Calculated properties

compound; space group; case; functional; volume [Å³ per atom]; measured
Ag2SiTe4Zn; I-4, tetragonal; -; optB88-vdW+U; 30.4; -
PdS6Ta2; C2/m, monoclinic; +3% biaxial strain in the (100) plane; rVV10; 20.8; unstrained PdS6Ta2 (C2/m): volume = 19.25 Å³/atom (diffraction)
tungsten; Fd-3m, cubic; -; LDA; 16.1; W (Im-3m): volume = 15.85 Å³/atom (298 K, diffraction)
AsAuMg; P63/mmc, hexagonal; -; PET-OMat-S (machine-learned potential); 20.1; -
P4PdSn3; Pc, monoclinic; -; SevenNet-l3i5 (machine-learned potential); 24.7; -
tantalum ditelluride; R3m, rhombohedral; at 6 GPa; rVV10; 25.2; TaTe2 (C2/m) at ambient pressure: volume = 26.32 Å³/atom (diffraction)
V7Pd9; I4/mmm; -; HSE06; 13.9; -
BiCu2SbSr2; P-4m2, tetragonal; -; SevenNet-0 (machine-learned potential); 27.6; -
Pb2S3Sn; P-3m1, trigonal; -; r2SCAN; 26.0; -
Co7Ti; Fm-3m, cubic; -1.5% biaxial strain in the (001) plane; MEAM (force field); 11.4; -
Ba3O9Ti2Zr; Amm2, orthorhombic; +1% biaxial strain in the (001) plane; rigid-ion Morse (force field); 13.7; -
AlH2Br; C2/m; -; HSE06+D3; 21.7; -
CuGaO6Ti2; R3, rhombohedral; -; MACE-MPA-0 (machine-learned potential); 10.6; -
Pd2Te3; R-3m; -; PET-OMat-S (machine-learned potential); 24.5; -
Ba3La6CoCu2; P-31m; P-31m order with 67% unlike pairs; MACE-MPA-0 (machine-learned potential); 39.2; -
AlAs4BGa6N4; P1, triclinic; -1.5% biaxial strain in the (001) plane; PBEsol; 15.2; -
Cu5Ir2; R-3m, rhombohedral; -; PBEsol; 12.4; -
Cu3NiRu; Imm2, orthorhombic; -; r2SCAN; 11.7; -
Ca4Sb2S; I-42d; -0.5% biaxial strain in the (001) plane; r2SCAN; 28.3; -
Ru3Al4; R-3m; -; SevenNet-l3i5 (machine-learned potential); 15.2; -
LuPt5; P6/mmm, hexagonal; -; PBEsol; 17.5; -
AuIn2; Pnma, orthorhombic; -1% biaxial strain in the (001) plane; r2SCAN; 22.3; unstrained AuIn2 (Fm-3m): volume = 22.91 Å³/atom (diffraction)
scheelite-type lutetium orthovanadate; -; -3.6% biaxial strain in the (110) plane; MACE-MPA-0 (machine-learned potential); 11.3; unstrained LuVO4 (I41/amd): volume = 12.80 Å³/atom (298 K, diffraction)
CuMoSe4; P-1, triclinic; -; HISS; 20.6; -
InMn2O6Ta; R3, rhombohedral; -; PET-OMat-S (machine-learned potential); 12.3; -
B6NP5; Pmm2, orthorhombic; -1.5% biaxial strain in the (001) plane; HSE06; 10.3; -
Sr3RuO6; C2/m; -1% uniaxial strain along [100]; PET-OMat-S (machine-learned potential); 15.0; -
manganese disulfide; P63mc, hexagonal; -2.4% biaxial strain in the (0001) plane; optPBE-vdW; 18.4; unstrained MnS2 (Pa-3): volume = 18.76 Å³/atom (diffraction)
HfSi4TiV2; Pmmm, orthorhombic; -; HSE06; 14.3; -
AlInS2Se; Cmc21, orthorhombic; +3% biaxial strain in the (010) plane; rev-vdW-DF2; 24.4; -
Al3As7B2In2; R3m, rhombohedral; -3% biaxial strain in the (0001) plane; PBEsol; 20.7; -
MnCu14Ge; P4/mmm; -; HSE06; 12.4; -